| Compound | Symmetry | System | expt. | Method | V/N [Å³/atom] |
|---|---|---|---|---|---|
| Mg5ZnO6 | Cmmm | at 4 GPa | - | DFT (PBEsol) | 9 |
| SnGeS2Te2 | Pm | pressure: 6 GPa | - | PBE+D3(BJ) | 22 |
| wurtzite indium monoantimonide | - | +2% biaxial strain parallel to (11-20) | unstrained InSb (F-43m): volume = 33.85 Å³/atom (diffraction) | PET-OMat-S (machine-learned potential) | 37 |
| β-MnNi | - | - | volume = 13.23 Å³/atom (diffraction) | r2SCAN meta-GGA | 12 |
| Cu2CdSnO4 | C2/m | - | - | PET-MAD-S 1.6 (machine-learned potential) | 14 |
| delafossite CuAlO2 | R-3m | - | volume = 10.04 Å³/atom (diffraction) | PET-MAD-S 1.6 (machine-learned potential) | 10 |
| GaAs | R-3m | - | GaAs (F-43m): volume = 22.59 Å³/atom (diffraction) | DFT (PBEsol) | 23 |
| Pd4AuCuSn2 | Amm2 | - | - | r2SCAN meta-GGA | 16 |
| CaSO4 (anhydrous calcium sulfate) | F-43m | ε_[001] = +1%, uniaxial | unstrained CaSO4 (Cmcm): volume = 12.73 Å³/atom (diffraction) | PBE+D3(BJ) | 26 |
| GdYbAl2O6 | P-3m1 | - | - | DFT (PBEsol) | 12 |
| Ta3VO10 | Pm | ε_[100] = -2%, uniaxial | - | PET-OMat-S (machine-learned potential) | 14 |
| Ag3Cu3SnSb | Pmm2 | pressure: 16 GPa | - | DFT (PBE) | 15 |
| Cs2PtI6 | Fm-3m | - | volume = 38.59 Å³/atom (diffraction) | DFT (PBEsol) | 40 |
| Li2ScInI6 | Fm-3m | - | - | PET-OMat-S (machine-learned potential) | 47 |
| ordered Ta0.5Nb0.5Ru | P4/mmm | - | - | DFT (PBEsol) | 16 |
| ZnSnN2 | R3m | -2% biaxial strain in the (0001) plane | - | DFT-LDA | 13 |
| ordered Sn0.3Si0.7 | R3m | -0.8% biaxial strain parallel to (0001) | - | DFT (PBEsol) | 24 |
| TiSiC2 | P3m1 | P3m1 ordering, 38% unlike pairs | - | DFT (PBEsol) | 12 |
| ordered Sn0.375Ge0.625 | P3m1 | - | - | DFT (PBEsol) | 27 |
| rhombohedral lanthanum iron oxide | R-3c | magnetic ordering: ferromagnetic | LaFeO3 (Pnma): volume = 12.14 Å³/atom (275 K, diffraction) | optB86b-vdW | 11 |
| 10H-zinc(II) sulfide | - | - | volume = 19.76 Å³/atom (10-layer polytype, diffraction) | PET-MAD-S 1.6+D3(BJ) (machine-learned potential) | 19 |
| ordered Ge0.5Si0.5O2 | C2 | pressure: 4 GPa | - | PET-MAD-S 1.6 (machine-learned potential) | 14 |
| 3R-molybdenum(IV) sulfide | - | - | volume = 17.68 Å³/atom (diffraction) | PBE+rVV10L | 18 |
| Si (elemental silicon) | C2/m | pressure: 10 GPa | Si (Fd-3m) at ambient pressure: volume = 20.02 Å³/atom (diffraction) | DFT (PBEsol) | 14 |